First-principles data

At the HSE06 level, YZrSn in #129 shows an average volume per atom of 26 Å³ per atom. At the rVV10 level, Hf3ZrS2Se4Te2 in Cm shows an average volume per atom of 27 Å³ per atom. According to optB88-vdW, CaMg7O8 in #156 has an average volume per atom of 13 Å³ per atom. According to rev-vdW-DF2, Hf2TaSe4Te2 in #12 has an average volume per atom of 26 Å³ per atom. At the vdW-DF level, NaAuS2 in #12 shows an average volume per atom of 25 Å³ per atom. According to PET-MAD-S 1.6 (machine-learned potential), TaCuGaAl in #47 has an average volume per atom of 15 Å³ per atom. According to r²SCAN, Ti2NbW3N6 in #146 has an average volume per atom of 10 Å³ per atom. At the HSE06 level, BaMg2SeS2 in Immm shows an average volume per atom of 24 Å³ per atom. At the PET-OMat-S (machine-learned potential) level, CrFe2Pd2 in I4/mmm (at 1.5 GPa) shows an average volume per atom of 13 Å³ per atom. At the GAM level, ZrNi2Si2 in #139 (-1.5% biaxial strain in the (110) plane) shows an average volume per atom of 13 Å³ per atom. Experiment gives unstrained ZrNi2Si2 (I4/mmm) a volume of 13.61 Å³/atom (diffraction). According to LDA+U, CsCuCdS2 in Cmme has an average volume per atom of 25 Å³ per atom. At the MS-B86bl level, D019 Fe3Ga in #194 shows an average volume per atom of 12 Å³ per atom. As measured, Fe3Ga (Pm-3m) has a volume of 12.67 Å³/atom (diffraction). At the LDA level, Ti2ZnNi3Al2 in #115 shows an average volume per atom of 12 Å³ per atom. At the PBEsol level, Mg2AgZn2Hg in #12 (+1.5% biaxial strain in the (001) plane) shows an average volume per atom of 18 Å³ per atom. According to PBEsol, CaNb2O6 in C2/m (-0.5% biaxial strain in the (001) plane) has an average volume per atom of 14 Å³ per atom. Experimentally, unstrained CaNb2O6 (Pbcn) has a volume of 12.41 Å³/atom (diffraction). At the HISS level, MgCoSb in #216 shows an average volume per atom of 17 Å³ per atom. According to r²SCAN, Ni3Au2Bi in P-6m2 has an average volume per atom of 17 Å³ per atom. At the AM05 level, Zr4GaSnC2 in #187 shows an average volume per atom of 17 Å³ per atom. At the r²SCAN level, Eu2Ag6AlGa3 in #187 shows an average volume per atom of 20 Å³ per atom. At the vdW-DF2 level, CdZn2WAs4 in #121 shows an average volume per atom of 27 Å³ per atom. According to BLYP, B2 NiMn in Pm-3m (+3% uniaxial strain along [001]) has an average volume per atom of 13 Å³ per atom. In the lab, unstrained NiMn (Pm-3m) shows a volume of 13.23 Å³/atom (diffraction). According to PET-MAD-S 1.6 (machine-learned potential), LiAg3 in Pm-3m has an average volume per atom of 17 Å³ per atom. At the PBEsol level, In2SnTe in I-42d shows an average volume per atom of 36 Å³ per atom. According to vdW-DF, SrLaIr in #63 has an average volume per atom of 33 Å³ per atom.